First-principles data

DFT (r2SCAN) predicts that RuIrNiAl3 in P4mm, No. 99 has an electron-phonon resistivity at 300 K of 7.7 μΩ-cm.
DFT (r2SCAN) predicts that cubic TaC (+4.5% [110] uniaxial strain) (remark: doubtful) has an electron-phonon resistivity at 300 K of 25.2 μΩ-cm. In experiments on unstrained TaC (fcc, Fm-3m), the resistivity is 30 μΩ cm (293 K).
DFT-PBEsol gives TiAs in P63/mmc, No. 194 (under 2.5 GPa pressure) an electron-phonon resistivity at 300 K of 30.1 μΩ-cm.
DFT (r2SCAN) predicts that LaAuZn2Si in Imm2, No. 44 (in the LaAuZn2Ge lattice) has an electron-phonon resistivity at 300 K of 22.3 μΩ-cm.
DFT-PBEsol predicts that Au3Li in Pm-3m has an electron-phonon resistivity at 300 K of 7.7 μΩ-cm.
DFT (r2SCAN) predicts that V4ZnCuC2 in P-6m2, No. 187 has an electron-phonon resistivity at 300 K of 77.8 μΩ-cm.
DFT-PBEsol gives Ta2MoCN2 in Ama2, No. 40 an electron-phonon resistivity at 300 K of 26.9 μΩ-cm.
DFT (r2SCAN) gives CoSi2Al6 in P-62m an electron-phonon resistivity at 300 K of 12.1 μΩ-cm.
DFT-PBEsol gives Ti2GeC in R-3m, No. 166 an electron-phonon resistivity at 300 K of 25.9 μΩ-cm. Experimentally, Ti2GeC (phase not stated) has a resistivity of 30 μΩ cm (298 K, bulk sample, RRR 3.2).
DFT-PBEsol predicts that Zr2GaP in R-3m, No. 166 (remark: doubtful) has an electron-phonon resistivity at 300 K of 64.1 μΩ-cm.
DFT-PBEsol gives Sc3AgAl3Ge2 in P-62m, No. 189 an electron-phonon resistivity at 300 K of 57.9 μΩ-cm.
DFT-PBEsol gives Ni5SnSb in P4/mmm, No. 123 (in the Pt5SnSb lattice) an electron-phonon resistivity at 300 K of 36.7 μΩ-cm.
DFT (r2SCAN) predicts that LaCuAs in P-6m2, No. 187 has an electron-phonon resistivity at 300 K of 93.8 μΩ-cm.
DFT-PBEsol predicts that hcp Lu (under biaxial strain of +3% in the (11-20) plane, other dimensions fixed) has an electron-phonon resistivity at 300 K of 44.2 μΩ-cm. As measured, unstrained Lu (P63/mmc) has a resistivity of 58.2 μΩ cm (polycrystal, 295 K, handbook value).
DFT (r2SCAN) gives Sr3InO in Pm-3m (+2% biaxial strain in the (001) plane, other dimensions held) an electron-phonon resistivity at 300 K of 70.0 μΩ-cm.
DFT-PBEsol gives Rh3Ag in Cmmm, No. 65 (in the Pd3Ag lattice) an electron-phonon resistivity at 300 K of 22.4 μΩ-cm.
DFT-PBEsol gives Zr2Hf3Ir in R-3m, No. 166 (in the Zr2Ti3Ir lattice) an electron-phonon resistivity at 300 K of 34.3 μΩ-cm.
DFT (r2SCAN) gives SrPt2SiAl in I-4m2, No. 119 (in the SrPt2GaAl lattice) an electron-phonon resistivity at 300 K of 21.6 μΩ-cm.
DFT (r2SCAN) predicts that NbRh2Zn in I4/mmm, No. 139 has an electron-phonon resistivity at 300 K of 14.3 μΩ-cm.
DFT-PBEsol gives BaMgAg2In2 in P-3m1, No. 164 an electron-phonon resistivity at 300 K of 26.8 μΩ-cm.
DFT-PBEsol predicts that ZrNi5As in P4/mmm, No. 123 (in the ZrPd5As lattice) has an electron-phonon resistivity at 300 K of 62.4 μΩ-cm.
DFT-PBEsol predicts that Nb2Co in I4/mcm, No. 140 has an electron-phonon resistivity at 300 K of 40.7 μΩ-cm.
DFT (r2SCAN) predicts that Ti2W3C5 in Amm2, No. 38 (remark: doubtful) has an electron-phonon resistivity at 300 K of 121.6 μΩ-cm.
DFT-PBEsol predicts that AgPd in P3m1 has an electron-phonon resistivity at 300 K of 5.6 μΩ-cm.
DFT-PBEsol gives MgZrGa6 in P4/mmm an electron-phonon resistivity at 300 K of 20.1 μΩ-cm.
DFT (r2SCAN) gives Mo an electron-phonon resistivity at 300 K of 5.4 μΩ-cm. As measured, it has a resistivity of 5 μΩ cm (bcc, 298 K).
DFT-PBEsol gives PtCdAgZn in P4mm, No. 99 an electron-phonon resistivity at 300 K of 7.1 μΩ-cm.
DFT (r2SCAN) predicts that NbTaB2 in Pmc21 has an electron-phonon resistivity at 300 K of 12.1 μΩ-cm.
DFT-PBEsol gives Zr2CuP in Amm2, No. 38 an electron-phonon resistivity at 300 K of 29.1 μΩ-cm.
DFT-PBEsol predicts that TiZr5N6 in P4/mmm has an electron-phonon resistivity at 300 K of 19.2 μΩ-cm.
DFT-PBEsol gives CaAuZn2Ge in I4mm, No. 107 an electron-phonon resistivity at 300 K of 13.3 μΩ-cm.
DFT-PBEsol gives YMgPd6 in P4/mmm an electron-phonon resistivity at 300 K of 16.8 μΩ-cm.